First-principles data

orthorhombic AgCuS in No. 63, (010) slab, thickness t = 10.3 Å by PBE+D3(BJ) -> electron affinity 4.28 eV
ZnSiN2 in R-3m, (11-20) surface, 7.1 Å film by DFT (PBEsol) -> electron affinity 4.36 eV
orthorhombic InGaN₂ in No. 26, (010) slab, thickness t = 5.8 Å by PBE+D3 -> electron affinity 4.22 eV
orthorhombic WMoSe₄ in No. 51, sheet, 2-layer by DFT (PBE) -> electron affinity 3.87 eV
MgO, (001) slab, thickness t = 17.0 Å by r2SCAN meta-GGA -> electron affinity 1.22 eV [experimental value: MgO (rocksalt, Fm-3m): electron affinity 0.85 eV (300 K)]
BiSb₃Se₆, sheet by DFT (PBEsol) -> electron affinity 4.98 eV
Al2GaP2As in P3m1, (11-20) surface, 3.9 Å film by DFT-LDA -> electron affinity 3.81 eV
wurtzite CdTe in No. 186, (101̄0) slab, thickness t = 11.9 Å by HSE06@PBE -> electron affinity 3.72 eV [experimental value: CdTe (zinc blende, F-43m): electron affinity 4.28 eV (300 K)]
SnGeTeSe, sheet by RPBE (remark: doubtful) -> electron affinity 3.29 eV
α-GeS, sheet, layer count 1 by HSE06 hybrid DFT -> electron affinity 3.01 eV [experimental value: GeS (Pnma): electron affinity 4.11 eV (photoemission ionisation energy minus band gap)]
monoclinic KO₃Cl, (010) slab, thickness t = 16.8 Å by DFT-LDA -> electron affinity 1.86 eV
rhombohedral MnBi₂Se₂Te₂ in No. 166, sheet, layer count 1 by DFT-LDA -> electron affinity 4.62 eV